rhombohedral Pb₆Sn₃Si (space group R3m, no. 160); DFT (PBEsol); lowest zone-centre optic mode frequency (negative when imaginary) 15.11 cm^-1
orthorhombic MoScN₃ (space group Cmcm, no. 63); DFT (r2SCAN); formation enthalpy -1.02 eV atom⁻¹
rhombohedral Ga₄CdP₄Se (space group R3m, no. 160), -0.5% strain applied along the [0001] axis; DFT (PBEsol) (remark: doubtful); static dielectric constant ε0 12.8
c-boron monophosphide, -0.8% strain applied along the [001] axis; SCAN0; calculated minimum direct band gap 5.191 eV; strain energy 0.856 meV per atom; tension-positive uniaxial stress -2.887 GPa [experiment: BP (F-43m): smallest direct gap = 4.25 eV (film, photo- and electroreflectance)]
trigonal AlSiO₃ (space group P3̄1m, no. 162); AM05; hole conductivity effective mass (directional harmonic mean) 0.828 m_e
tetragonal Cd₃MnSe₄ (space group P4̄2m, no. 111); PBEsol+DMFT; long-time d-shell moment in the paramagnet (maximum over sites) 4.815 μB; largest instantaneous d-shell magnetic moment 4.834 μB
orthorhombic MgCa₃O₄ (space group Cmmm, no. 65), +0.8% strain applied along the [001] axis; DFT (PBEsol); static dielectric constant ε0 19.0 [experiment: MgCa3O4 (alloy, Fm-3m): static permittivity = 10 (film, 15 nm, capacitance-voltage)]
ZnTlAlSe3Te (space group P1), -0.5% biaxial strain in the (001) plane; DFT (r2SCAN); atomic volume 27.8 Å^3/atom
tetragonal ZnCdPt₂ (space group P4/mmm, no. 123); DFT (r2SCAN); electron-phonon resistivity at 300 K 3.4 micro-ohm cm
tetragonal Rh₂OsTa (space group P4/mmm, no. 123); HISS; atomic volume 14.3 Å^3/atom
monoclinic Rb₄HCl₂Br (space group P2/m, no. 10); AM05; calculated minimum direct band gap 3.728 eV
Ni4BC (space group P4/mmm), on the lattice of Ag4BC; hybrid DFT (HSE06) (remark: doubtful: the run may have ended in a false, metastable or unconverged electronic or spin state); density of states N(E) averaged over approximately EF ± 0.2 eV 0.236 states/eV per atom
orthorhombic GaZn₂AlSr (space group Imm2, no. 44); DFT (r2SCAN); D_calc 5.169 g/cm3; mean NN distance 2.718 Å; length of lattice vector a 4.259 Å; b-axis lattice constant 4.278 Å; lattice parameter c 11.11 Å; mean Al-site bond distance (CN = 4) 2.608 Å
orthorhombic IrV; hybrid DFT (HSE06); formation enthalpy -0.73 eV atom⁻¹
monoclinic HgAgPSe₄ (space group Pc, no. 7); PET-OMAD-S+D3(BJ) (machine-learned potential); Debye temperature from elastic constants 197.7 K
trigonal Y₂Se₂Te (space group P3̄m1, no. 164); MACE-MPA-0 (machine-learned potential); second-order elastic constant C44 30.07 GPa; Poisson's ratio (Voigt–Reuss–Hill average) 0.353; longitudinal wave velocity of the polycrystalline aggregate 3.807 km s⁻¹; isotropic aggregate VS 1.814 km s⁻¹; Debye temperature from elastic constants 197.1 K